DFT results

When IO6RhSr in P312, No. 149 is calculated with HSE06 (remark: doubtful: two programs disagree under PBEsol), the calculated VBM–CBM gap is 3.66 eV.

We ran HSE06 on BaCF in C2/m, No. 12 (shear strain of +4.5% between the [100] and [010] directions) and found that its calculated VBM–CBM gap is 4.56 eV.

We ran r2SCAN on AgTi3 in Pm-3m, No. 221 and found that its calculated VBM–CBM gap is 0.00 eV.

When Mg2O4Pt in Cmmm, No. 65 is calculated with HSE06, the calculated VBM–CBM gap is 3.77 eV.

We ran rev-vdW-DF2 on Cl2H8HgN4 in C2/m, No. 12 (constrained to the ZnN4H8Cl2 lattice) and found that its calculated VBM–CBM gap is 2.86 eV.

When Hf5Ge3 in P63/mcm is calculated with PBEsol, the calculated VBM–CBM gap is 0.00 eV. When it is measured, the band gap is 0 eV (metallic, no gap).

We ran r2SCAN on NaPb2S4Y in P2/m, No. 10 and found that its calculated VBM–CBM gap is 1.62 eV.

When GaInO3 in Cmc2_1, No. 36 (under biaxial strain of +1% in the (010) plane) is calculated with LAK, the calculated VBM–CBM gap is 2.47 eV. Experimentally, unstrained GaInO3 (β-Ga2O3 type, C2/m) has a band gap of 3.3 eV (approximate).

When HfIrFeB2 in I-4m2 is calculated with HISS, the calculated VBM–CBM gap is 0.00 eV.

When GeIr4La2Si3 in P-4m2, No. 115 is calculated with HSE06, the calculated VBM–CBM gap is 0.00 eV.

When AlCu10Sn in P-62m, No. 189 is calculated with PBEsol, the calculated VBM–CBM gap is 0.00 eV.

When Mn3Se4 in P6_3/m, No. 176 is calculated with HSE06, the calculated VBM–CBM gap is 0.00 eV.

When AuV2 in C2/m, No. 12 (under biaxial strain of +1% in the (100) plane) is calculated with HSE06, the calculated VBM–CBM gap is 0.00 eV.

We ran PBEsol on Ti3Sn in Cmcm (at 12 GPa) and found that its calculated VBM–CBM gap is 0.00 eV.

When CuIrMnZn in F-43m, No. 216 is calculated with PBEsol (remark: not the ground state), the calculated VBM–CBM gap is 0.00 eV.

When Br6CsI in R-3, No. 148 is calculated with DD-r2SCANH, the calculated VBM–CBM gap is 3.31 eV.

We ran LDA on PSr in P6_3/mmc, No. 194 (starting from the NiAs-type structure) and found that its calculated VBM–CBM gap is 0.00 eV.

When C6H4Br2O2Se in Pc, No. 7 (at 0.5 GPa) is calculated with MS-B86bl, the calculated VBM–CBM gap is 3.22 eV.

We ran HSE06 on O3PbSn in R-3, No. 148 ([1-100] axis strained uniaxially by +1.5%) and found that its calculated VBM–CBM gap is 4.14 eV. Experiment gives unstrained O3PbSn (Fd-3m) a band gap of 2.8 eV (powder, UV-vis diffuse reflectance).

When Pt5S in C2/m, No. 12 is calculated with HISS, the calculated VBM–CBM gap is 0.00 eV.

We ran r2SCAN on WMoC in Pca21 and found that its calculated VBM–CBM gap is 0.00 eV.

When MnSiTe4Tl2 in I-42m, No. 121 is calculated with TPSSh, the calculated VBM–CBM gap is 1.11 eV.

We ran r2SCAN+SOC on WAl5 in R32 (+2% biaxial strain in the (10-10) plane, other dimensions held) and found that its calculated VBM–CBM gap is 0.00 eV.

When CaLu2O4 in Fd-3m, No. 227 is calculated with PBEsol+D3, the calculated VBM–CBM gap is 3.55 eV.